compound & symmetry & case & method & calculated Eg [eV] & experiment \\
\hline
niobium monoarsenide & I4₁md, #109 & - & rSCAN & 0.00 & band gap 0 eV (a metal, no gap) \\
SnSSe & P63mc & - & PBE0@PBE & 1.98 & SnSSe (alloy, P-3m1): band gap 1.59 eV (nanostructure, diffuse reflectance) \\
Zn₂GeSiN₄ & P2₁, #4 & biaxially strained by +1% in the (001) plane, cell otherwise fixed & HSE06@PBE & 4.17 & - \\
NaSr₂O₆I & Fm3̄m, #225 & - & GGA-PBE & 2.35 & - \\
Na₂AuScF₆ & Fm3̄m, #225 & - & WC & 0.94 & - \\
GaAl₂PAs₂ & Cm, #8 & (001) plane strained biaxially by -0.75% & HSE & 2.03 & - \\
InGaO₃ & R32, #155 & - & HSE06@PBE & 2.90 & InGaO3 (β-Ga2O3 type, C2/m): band gap 3.3 eV (approximate) \\
TiO2 & Pnma & - & B3LYP & 4.93 & TiO2 (phase not stated): band gap 3.2 eV (bulk) \\
low-cristobalite gallium orthophosphate & - & - & mBJ & 7.64 & GaPO4 (P3121): band gap 7.1 eV \\
Sc2O3 & P-3m1 & - & HSE & 5.22 & Sc2O3 (Ia-3): band gap 6.0 eV (approximate) \\
η-AuSn₄ & Ccce, #68 & (100) plane strained biaxially by -2.4% & GGA-PBE & 0.00 & - \\
Ag2S & Cmcm & -1% biaxial strain in the (001) plane & GGA-PBE & 1.11 & unstrained Ag2S (P21/c): band gap 1.0 eV (300 K) \\
Pb₆SSe₂Te₃ & C2, #5 & - & GGA-PBE & 0.58 & - \\
HfNi₂Si₂ & I4/mmm, #139 & (001) plane strained biaxially by -2.4% & GGA-PBE & 0.00 & - \\
CdInAlO4 & R3m & - & GGA-PBEsol & 0.86 & - \\
NaLiI₆O₁₆ & P4̄, #81 & (100) plane strained biaxially by +0.8% & GGA-PBE & 3.08 & - \\